Simulation summary

Task: estimate the GW (G₀W₀@PBE) result for KNaHI (P4mm).
Answer: calculated smallest direct gap 5.953 eV

Q: What does HSEsol give for ScIn$_{2}$GaO$_{6}$ (P-6m2) (at 8 GPa)?
A: The calculated smallest direct gap is 3.616 eV.

Experiment gives unstrained CdS (wurtzite, P63mc) a band gap of 2.45 eV.
Q: What does PBEsol+D3(BJ) give for CdS (P63/mmc) (+1% uniaxial strain along [11-20])?
A: The calculated smallest direct gap is 0.603 eV.

Q: What does GLLB-SC give for Ge$_{2}$SiN$_{4}$ (Pm) (-2% uniaxial strain along [010])?
A: The calculated smallest direct gap is 5.010 eV.

Experimentally, LaScO3 (Pnma) at ambient pressure has a band gap of 6.0 eV (onset of optical conductivity).
Q: What does GGA-PBEsol give for LaScO$_{3}$ (P3m1) (at 4 GPa)?
A: The calculated smallest direct gap is 3.877 eV.

As measured, AuTeI (P21/c) has an optical gap of 0.9 eV (approximate value, spectral reflectance).
Task: estimate the PBE0@PBE result for AuTeI (P2$_{1}$/c).
Answer: calculated smallest direct gap 2.057 eV

Q: What does vdW-DF-cx give for Ga$_{2}$AlPAs$_{2}$ (Cm)?
A: The calculated smallest direct gap is 1.174 eV.

Task: estimate the PBE+D3(BJ) result for BaFBr (P4/nmm) (on the lattice of SrFBr).
Answer: calculated smallest direct gap 5.017 eV

Experimentally, unstrained Si3N4 (P31c) has an optical gap of 5.6 eV (powder, diffuse reflectance edge).
Q: What does HSE06@PBE give for alpha-Si$_{3}$N$_{4}$ (-1.6% uniaxial strain along [11-20])?
A: The calculated smallest direct gap is 6.224 eV.

Q: What does HSE06@PBE give for a freestanding sheet of ordered MgI$_{1.25}$Br$_{0.75}$?
A: The calculated smallest direct gap is 4.700 eV.

Task: estimate the HSE06@PBE result for Cs$_{4}$CdPb$_{3}$Br$_{12}$ (Im-3m) (+1.2% biaxial strain in the (001) plane).
Answer: calculated smallest direct gap 3.024 eV

Task: estimate the HSE06+D3(BJ) result for Cu$_{2}$InGaO$_{4}$ (P-3m1) (+0.5% uniaxial strain along [0001]).
Answer: calculated smallest direct gap 2.981 eV